{"compound": "cubic BeCd3S4", "space_group": "P-43m", "system": "+1% biaxial strain in the (001) plane", "method": "DFT (PBEsol)", "cell volume per atom [A^3/atom]": 21.8}
{"compound": "Ta2V3", "space_group": "Fmmm", "method": "r2SCAN-L", "cell volume per atom [A^3/atom]": 15.4}
{"compound": "orthorhombic AgCuLa4Mg6", "space_group": "Fmm2", "method": "PET-OMAD-S (machine-learned potential)", "cell volume per atom [A^3/atom]": 25.4}
{"compound": "15R-SZn", "system": "+0.8% biaxial strain in the (0001) plane", "observed": "unstrained SZn (15-layer polytype, R3m): volume = 19.85 Å³/atom (diffraction)", "method": "AM05+U", "cell volume per atom [A^3/atom]": 19.1}
{"compound": "monoclinic ClCu2I3Zn", "space_group": "Cm", "method": "HSE06 hybrid DFT", "cell volume per atom [A^3/atom]": 30.0}
{"compound": "tetragonal Hf2NbTe2", "space_group": "I4/mmm", "method": "DFT-LDA", "cell volume per atom [A^3/atom]": 22.6}
{"compound": "orthorhombic TaV2", "space_group": "Cmcm", "observed": "TaV2 (Fd-3m): volume = 15.29 Å³/atom (diffraction)", "method": "r2SCAN+SOC", "cell volume per atom [A^3/atom]": 14.9}
{"compound": "hexagonal AgSiSr", "space_group": "P6_3/mmc", "method": "PET-MAD-S 1.6 (machine-learned potential)", "cell volume per atom [A^3/atom]": 25.1}
{"compound": "monoclinic Hf2PtS2Se2Te2", "space_group": "Cm", "method": "PET-MAD-S 1.6+D3(BJ) (machine-learned potential)", "cell volume per atom [A^3/atom]": 24.6}
{"compound": "Al2PTaO8", "space_group": "Cmmm", "method": "r2SCAN+D3(BJ)", "cell volume per atom [A^3/atom]": 9.1}
{"compound": "CdPdAu6", "space_group": "I4/mmm", "system": "at 6 GPa", "method": "r2SCAN+SOC", "cell volume per atom [A^3/atom]": 16.6}
{"compound": "Cs2AuCl", "space_group": "Cmcm", "method": "PET-MAD-S 1.6 (machine-learned potential)", "cell volume per atom [A^3/atom]": 41.6}
{"compound": "AlP", "space_group": "P42/mnm", "system": "-1.5% uniaxial strain along [001]", "method": "GFN1-xTB (tight binding)", "cell volume per atom [A^3/atom]": 22.4}
{"compound": "tetragonal CaCuFTe", "space_group": "P4/nmm", "method": "r2SCAN meta-GGA", "cell volume per atom [A^3/atom]": 18.8}
{"compound": "AgSn2Te3", "space_group": "Immm", "system": "+1% uniaxial strain along [010]", "method": "HSE03", "cell volume per atom [A^3/atom]": 29.2}
{"compound": "rhombohedral Cd2Hg2S5Zn", "space_group": "R3m", "system": "+0.75% biaxial strain in the (0001) plane", "method": "HSE06 hybrid DFT", "cell volume per atom [A^3/atom]": 24.8}
{"compound": "rhombohedral AlBi3Se6", "space_group": "R3m", "method": "GFN1-xTB (tight binding)", "cell volume per atom [A^3/atom]": 24.5}
{"compound": "tetragonal HfN2Sr", "space_group": "P4/nmm", "method": "r2SCAN meta-GGA", "cell volume per atom [A^3/atom]": 16.6}
{"compound": "orthorhombic C3HfZr2", "space_group": "Immm", "method": "PET-MAD-S 1.6 (machine-learned potential)", "cell volume per atom [A^3/atom]": 12.9}
{"compound": "tetragonal ordered InP0.4As0.6", "space_group": "I-4m2", "method": "PET-OMat-S (machine-learned potential)", "cell volume per atom [A^3/atom]": 28.3}
{"compound": "rhombohedral AlB4P5", "space_group": "R3m", "method": "r2SCAN meta-GGA", "cell volume per atom [A^3/atom]": 13.2}
{"compound": "rhombohedral CdHg2S2Se", "space_group": "R3m", "method": "r2SCAN meta-GGA", "cell volume per atom [A^3/atom]": 27.0}
{"compound": "tetragonal BaS2", "space_group": "I4/mcm", "system": "+1.5% biaxial strain in the (001) plane", "observed": "unstrained BaS2 (C2/c): volume = 29.04 Å³/atom (diffraction)", "method": "PET-OMAD-S (machine-learned potential)", "cell volume per atom [A^3/atom]": 27.1}
{"compound": "rhombohedral HgPb2S5Sn2", "space_group": "R-3m", "method": "r2SCAN meta-GGA", "cell volume per atom [A^3/atom]": 24.6}
{"compound": "YbWO4", "space_group": "Cmmm", "method": "HSE06 hybrid DFT", "cell volume per atom [A^3/atom]": 13.1}
{"compound": "tetragonal ordered Nb2.5Ta0.5Ir", "space_group": "P-4m2", "method": "r2SCAN meta-GGA", "cell volume per atom [A^3/atom]": 17.1}
{"compound": "cubic Fe2Pt", "space_group": "Fd-3m", "method": "EAM (force field)", "cell volume per atom [A^3/atom]": 12.3}
{"compound": "rhombohedral Ba2Br6KNa", "space_group": "R3", "method": "DFT (PBEsol)", "cell volume per atom [A^3/atom]": 38.3}
{"compound": "In2AlAsSb2", "space_group": "I-4m2", "method": "DFT-LDA", "cell volume per atom [A^3/atom]": 30.1}
{"compound": "monoclinic O3Sc2", "space_group": "C2/m", "observed": "O3Sc2 (Ia-3): volume = 11.80 Å³/atom (diffraction)", "method": "DFT (PBEsol)", "cell volume per atom [A^3/atom]": 11.8}
{"compound": "monoclinic AtSY", "space_group": "P2_1/m", "method": "HSE06 hybrid DFT", "cell volume per atom [A^3/atom]": 38.8}
{"compound": "monoclinic Be3SeTe3Zn", "space_group": "Pm", "method": "HSE06 hybrid DFT", "cell volume per atom [A^3/atom]": 22.6}